As measured, Cs2MgSn3Se8 (P212121) has a volume of 33.29 Å³/atom (293 K, diffraction).
Q: What does rev-vdW-DF2 give for Cs2MgSn3Se8 [P212121]?
A: The mean atomic volume is 33 Å3/atom.

In experiments on Mn2BiO5 (Pbam), the volume is 11.59 Å³/atom (diffraction).
Task: estimate the RPBE result for Mn$_2$BiO$_5$ [#55].
Answer: mean atomic volume 12 Å3/atom

In the lab, Fe2Se3O9 (P63/m) shows a volume of 14.04 Å³/atom (293 K, diffraction).
Q: What does optB88-vdW give for Fe$_2$Se$_3$O$_9$ [#176]?
A: The mean atomic volume is 14 Å3/atom.

Task: estimate the rev-vdW-DF2 result for ZrS$_3$ [#11].
Answer: mean atomic volume 21 Å3/atom

Experimentally, Mg (P63/mmc) has a volume of 23.79 Å³/atom (diffraction).
Task: estimate the HSEsol result for hcp Mg.
Answer: mean atomic volume 23 Å3/atom

Experimentally, SmNaP2S6 (P21/c) has a volume of 21.80 Å³/atom (diffraction).
Q: What does HSE06+D3 give for SmNaP$_2$S$_6$ [#14]?
A: The mean atomic volume is 21 Å3/atom.

As measured, W18O49 (P2/m) has a volume of 13.13 Å³/atom (diffraction).
Task: estimate the DFT-PBEsol result for monoclinic W$_{18}$O$_{49}$.
Answer: mean atomic volume 13 Å3/atom

Measurements on IrHo (Pm-3m) find a volume of 19.36 Å³/atom (diffraction).
Task: estimate the PET-OMat (a learned potential that was trained on PBE), at its own relaxed structure and not DFT's result for IrHo [#221].
Answer: mean atomic volume 20 Å3/atom

Task: estimate the DFT-PBE result for sigma-AlTa$_2$.
Answer: mean atomic volume 17 Å3/atom

Experimentally, Ti3O7H2 (C2/m) has a volume of 11.31 Å³/atom (300 K, diffraction).
Q: What does HSE06+D3 give for Ti$_3$O$_7$H$_2$ [#12]?
A: The mean atomic volume is 11 Å3/atom.

Q: What does optB88-vdW give for GaHfPd$_2$ [#225]?
A: The mean atomic volume is 17 Å3/atom.

In experiments on VMgLiO4 (Cmcm), the volume is 10.80 Å³/atom (293 K, diffraction).
Q: What does r2SCAN+D4 give for VMgLiO$_4$ [#63]?
A: The mean atomic volume is 11 Å3/atom.